[PBE] WSTe, sheet: calculated minimum direct energy gap = 1.544 eV
[LDA] calcium-ferrite-type CaCo₂O₄: cell volume per atom = 8.8 Å3/atom
[LDA] AgCrSeTe [R3m], -1.5% (0001) biaxial strain: largest single-site spin moment (m_max) = 2.764 μB, mean in-plane stress σ∥ (positive = tensile) = -1.411 GPa
[rigid-ion Morse (force field)] α-quartz SiO2 [P3121]: polycrystalline shear modulus in the Voigt-Reuss-Hill approximation = 40.81 GPa, polycrystalline Young's modulus (Hill) = 90.17 GPa, energy difference ΔE with respect to the P3221 phase = 0.00 meV atom⁻¹, isotropic Poisson ratio (VRH) = 0.105, longitudinal acoustic velocity (polycrystalline average) = 5.936 km s⁻¹, speed of sound (shear waves, polycrystal) = 3.944 km s⁻¹ [observed: shear modulus = 44.3 GPa (295 K, Voigt-Reuss-Hill average of measured elastic constants), Young's modulus = 76 GPa (quartz, single crystal, whisker, along whisker axis), Poisson's ratio = 0.078 (α-quartz, single crystal, 298 K, adiabatic, isotropic average from single-crystal data), longitudinal speed of sound = 5760 m/s (quartz), transverse speed of sound = 4.09 km/s (295 K, Voigt-Reuss-Hill average of measured elastic constants)]
[PBEsol] CdZnSe2 [P3m1]: E_f = -0.59 eV per atom
[PBE] LaYH₆O₆ [P6̄], (0001) biaxial strain, ε∥ = +2.4%, ε⊥ = 0: calculated minimum direct energy gap = 3.709 eV
[PET-OMAD-S (machine-learned potential)] insoluble anhydrite (CaSO₄), +1% (100) biaxial strain: cell volume per atom = 12.8 Å3/atom [observed: unstrained CaSO4 (Cmcm): volume = 12.73 Å³/atom (diffraction)]
[LDA] ScAlN₂ [R3̄m]: cell volume per atom = 9.5 Å3/atom
[r2SCAN] CoPd [P6̄m2], +0.75% [0001] uniaxial strain: cell volume per atom = 13.2 Å3/atom
[PBE] TaMoCN [R3m]: electronic DOS in a window of about ±0.2 eV centered on the Fermi energy = 0.345 states/eV per atom, Fermi-surface average of vF = 5.776 10⁵ m/s
[HSEsol] CrTaSe₄, sheet: largest single-site spin moment (m_max) = 2.967 μB
[PBEsol] ZnCdSeTe [P3m1], +2% biaxial strain in the (11-20) plane, other dimensions held: mean NN distance = 2.605 Å, d_min(Cd–first shell) = 2.656 Å, maximum first-shell bond length around cadmium = 2.852 Å